First-principles data

formula; space group; functional; cell volume per atom [Å³/atom]; expt.
GaAlSbBi; No. 160; DFT-PBE; 31.7; -
Ag₃Al; No. 59; DFT (r2SCAN); 16.6; -
ordered PbSe₀.₂₅S₀.₇₅; No. 221; DFT-PBEsol; 26.4; -
TiPdGe; P-62m; DFT-PBEsol; 15.2; volume 15.52 Å³/atom (293 K, diffraction)
Ba₂TiPbO₆; No. 99; DFT-PBE; 14.9; -
HfTi₂N₃; No. 71; DFT-PBEsol; 10.1; -
NaMo₃Se₃; No. 176; DFT-PBE; 21.7; -
ordered Cd₀.₂₅Zn₀.₇₅S₀.₅Se₀.₅; No. 156; DFT-PBE; 23.2; -